We ran PBEsol+DMFT on tetragonal Sc₆Co₃IrSn₂ (I4mm, No. 107) and found that its largest persistent d-electron local moment in the paramagnet is 0.318 μ_B, its largest instantaneous d-shell magnetic moment is 1.456 μ_B and its quasiparticle mass enhancement factor m*/mb is 1.304.
When tetragonal Nb₃Pd₂ (I4/mmm, No. 139) is calculated with HSEsol, the lowest Γ-point phonon frequency excluding acoustic modes (imaginary reported as negative) is 86.50 cm⁻¹.
When PtSi4C4Sn (P3m1) (+1% biaxial strain in the (11-20) plane) is calculated with HSE06, the density of states within about 0.2 eV of the Fermi energy is 0.132 states/eV per atom, the energy relative to the unstrained structure is 3.304 meV/atom and the average of the two in-plane principal stresses (tension taken as positive) is 3.888 GPa.
We ran PBEsol+DMFT on orthorhombic Na₂TiO₃ (Imm2, No. 44) and found that its largest persistent d-electron local moment in the paramagnet is 0.022 μ_B and its largest instantaneous d-shell magnetic moment is 1.200 μ_B.
We ran r2SCAN on monoclinic SiSe₂O₆ (P2₁/c, No. 14) (remark: doubtful) and found that its me* is 1.60 m0.
When K2CdBr2Cl2 (C2/m) (-1.5% biaxial strain in the (001) plane) is calculated with LDA, the lowest Γ-point phonon frequency excluding acoustic modes (imaginary reported as negative) is 61.08 cm⁻¹.
We ran PET-OMAD-S (machine-learned potential) on tetragonal Bi₂O₂Se (I4/mmm, No. 139) (P = 10 GPa) and found that its isotropic average of the lattice thermal conductivity tensor at 300 K is 6.890 W/(m·K), its phonon thermal conductivity κph in the plane normal to c at 300 K is 8.303 W/(m·K), its c-axis lattice thermal conductivity at 300 K is 4.065 W/(m·K) and its average lattice thermal conductivity of the isotopically pure crystal at 300 K is 7.015 W/(m·K). Measurements on Bi2O2Se (I4/mmm) at ambient pressure find a thermal conductivity of 1 W/(m K) (polycrystal, 295 K, measured total). Measurements on Bi2O2Se (I4/mmm) at ambient pressure find a thermal conductivity of 1.74 W/(m K) (single crystal, in the basal plane, 300 K, frequency-domain thermoreflectance) and a thermal conductivity of 0.92 W/(m K) (single crystal, along c, 300 K, frequency-domain thermoreflectance).
When orthorhombic Hg₂Tl₄ClF₃ (C222, No. 21) is calculated with r2SCAN, the calculated energy gap is 1.94 eV.
We ran HISS on tetragonal AgAuCdGeTe₄ (I4̄, No. 82) and found that its cell volume per atom is 31.6 Å³/atom.
When cubic BaSrPdAg (F4̄3m, No. 216) is calculated with r2SCAN, the ΔEf is -0.37 eV per atom.
We ran AM05 on cubic NaLi₃HfS₄ (P4̄3m, No. 215) and found that its ΔEf is -1.29 eV per atom.
When K2CrOCl5 (Cm) is calculated with PET-OMat-S (machine-learned potential) (remark: without LO-TO splitting), the highest Γ-point phonon frequency is 806 cm⁻¹.
When monoclinic Ga₂Al₃As₅ (C2, No. 5) is calculated with r2SCAN, the cell volume per atom is 22.8 Å³/atom.
We ran PET-MAD-S 1.6 (machine-learned potential) on orthorhombic TiSnS₄ (P222₁, No. 17) and found that its lowest Γ-point phonon frequency excluding acoustic modes (imaginary reported as negative) is 55.18 cm⁻¹, its isotropic average of the lattice thermal conductivity tensor at 300 K is 1.735 W/(m·K) and its average lattice thermal conductivity of the isotopically pure crystal at 300 K is 1.749 W/(m·K).
When rhombohedral MoGeO₂ (R3̄m, No. 166) (-1% uniaxial deformation along [112̄0]) is calculated with PBEsol, the cell volume per atom is 11.6 Å³/atom.
When Cs3BO3 (P63/m) is calculated with MACE-MPA-0 (machine-learned potential), the cell volume per atom is 30.3 Å³/atom.
When CdAs2PbO6 (R3) is calculated with MACE-MPA-0 (machine-learned potential), the ΔEf is -1.21 eV per atom.
We ran vdW-DF-cx on tetragonal LaCuSn₃ (I4mm, No. 107) and found that its cell volume per atom is 25.1 Å³/atom.
When Fr2MnI2Cl4 (I4/mmm) is calculated with r2SCAN (remark: doubtful: the cell and its end members may not have kept one structure), the energy of mixing ΔE_mix (reference states: Fr₂MnCl₆ and Fr₂MnI₆, both in space group Fm3̄m) is 2.573 meV/atom.
When BiAg2GaS4 (I-4) is calculated with HSE12s, the calculated minimum direct energy gap is 2.440 eV and the direction-averaged hole mass mh (harmonic mean) is 0.776 m0.
We ran PBEsol on orthorhombic W₂RuNi (Pmm2, No. 25) (+2% uniaxial deformation along [001], cell otherwise fixed) (remark: without LO-TO splitting) and found that its highest Γ-point phonon frequency is 233 cm⁻¹.
We ran PBEsol+SOC on trigonal PtCu₂ (P3̄m1, No. 164) and found that its lowest Γ-point phonon frequency excluding acoustic modes (imaginary reported as negative) is 82.56 cm⁻¹.
We ran rigid-ion Morse (force field) on orthorhombic Ca₃ZnO₄ (Cmmm, No. 65) (-1.6% uniaxial deformation along [001]) and found that its energy relative to the unstrained structure is 1.357 meV/atom and its stress along the uniaxial loading direction (positive for tension) is -2.163 GPa.
When PtCu2Al (Pmm2) is calculated with PBEsol, the cell volume per atom is 12.9 Å³/atom.